Compound, Symmetry, Case, Method, Remark, Result, experiment
trigonal ClCuPSb, P3m1, biaxially strained by -2.25% in the (0001) plane, r2SCAN+D3(BJ), -, theoretical smallest direct gap 0.868 eV, -
tetragonal Ba₂O₆TiZr, P4/mmm, -3% uniaxial strain parallel to [110], DFT (PBEsol), -, volume 13.3 Å³ per atom, -
wurtzite CdS, P63mc, -2% uniaxial strain along [11-20], DFT (PBEsol), without LO-TO splitting, highest zone-center phonon 298 cm⁻¹, "CdS (F-43m): highest zone-centre phonon 246 cm⁻¹ (film, 4.1 nm, 100 K, in situ resonant Raman)"
MoSSe, -, "nanosheet, both in-plane lattice constants changed by +1%", vdW-DF-cx, without LO-TO splitting, highest zone-center phonon 432 cm⁻¹, -
cubic Cu₃KS₄V, P4̄3m, -, SCAN, -, density of states within about 0.2 eV of the Fermi level 0.430 states/eV per atom; spin polarisation near the Fermi level 100 %; largest spin moment on one atom 1.034 μB, -
Pb2ZrHfO6, P4/mmm, -, HSE06@PBE, -, theoretical smallest direct gap 3.512 eV, -
Pb2HfNbO6, P4/mmm, -, DFT-LDA, -, density of states within about 0.2 eV of the Fermi level 0.382 states/eV per atom, -
γ-CuBr, F-43m, -, DFT (PBE), -, density 5.029 g/cm³; mean distance to the nearest neighbour 2.487 Å; lattice constant a 5.743 Å; mean distance from the Br site to its 4 nearest neighbours 2.487 Å, "density 5.05 g/cm³, a = 5.69 Å (γ, cubic)"
orthorhombic N₅Nb₂TaZr₂, Imm2, +3% uniaxial strain parallel to [100], DFT (PBE), -, volume 11.4 Å³ per atom, -
tetragonal N₂TiZr, P4/mmm, biaxially strained by -2.4% in the (001) plane, WC, without LO-TO splitting, highest zone-center phonon 649 cm⁻¹, -
orthorhombic Hg₂Mg₂SeTe₃, Fmm2, -, DFT (PBE), -, formation energy -0.60 eV per atom, -
zincblende AgI, -, biaxially strained by +1.5% in the (001) plane, GFN1-xTB (tight binding), -, volume 36.2 Å³ per atom, unstrained AgI (F-43m): volume 34.31 Å³/atom (diffraction)